| compound | symmetry | case | method | remark | result | measured |
|---|---|---|---|---|---|---|
| PbMg | No. 51 | - | PBEsol | - | a 5.338 angstrom; unit-cell edge length b 3.543 angstrom; c 5.339 angstrom; D_calc 7.615 g/cm3; average nearest-neighbour interatomic distance 3.199 angstrom; shortest center-to-vertex distance in the Mg coordination polyhedron 3.199 angstrom | - |
| Al2Ga2B3As7 | No. 119 | at 5 GPa | PBE+D3 | - | calculated bandgap 0.60 eV | - |
| NbTa3C4 | No. 221 | - | rev-vdW-DF2 | - | mean atomic volume 11.1 Å^3/atom | - |
| Nb2W2Se7Te | No. 6 | - | PBE+D3(BJ) | - | mean atomic volume 20.9 Å^3/atom | - |
| Bi2SbSe3 | P-3m1 | - | PBE | doubtful | DOS at EF 0.483 states/eV per atom | - |
| GaTe | - | free-standing 2D crystal, -2% biaxial strain in its plane | r2SCAN+rVV10 | - | E_vac − E_CBM 3.67 eV | - |
| Nb2MgCaP4 | No. 123 | on the lattice of CaMgTi2P4 | PBEsol | doubtful | DOS within ~0.2 eV of EF 0.353 states/eV per atom | - |
| HfSe2 | No. 164 | on the lattice of HfS2 | rev-vdW-DF2 | - | DOS within ~0.2 eV of EF 0.090 states/eV per atom; G_VRH 45.34 GPa; E_VRH 113.5 GPa; elastic tensor component C11 158.6 GPa; elastic tensor component C12 41.59 GPa; elastic tensor component C13 40.15 GPa | - |
| Al4As3Sb | R3m | at 8 GPa | PBE | without LO-TO splitting | maximum zone-center phonon frequency (no LO-TO splitting) 413 cm-1 | - |
| Ni6FePt | No. 225 | - | PET-OMat-S (machine-learned potential) | - | bulk modulus B0 185 GPa | - |
| CsAsF6 | No. 148 | - | LDA | without LO-TO splitting | maximum zone-center phonon frequency (no LO-TO splitting) 676 cm-1 | - |
| AlB2-type HfB2 | P6/mmm | - | PET-OMat-S (machine-learned potential) | - | mean atomic volume 10.0 Å^3/atom | volume 9.90 Å³/atom (diffraction) |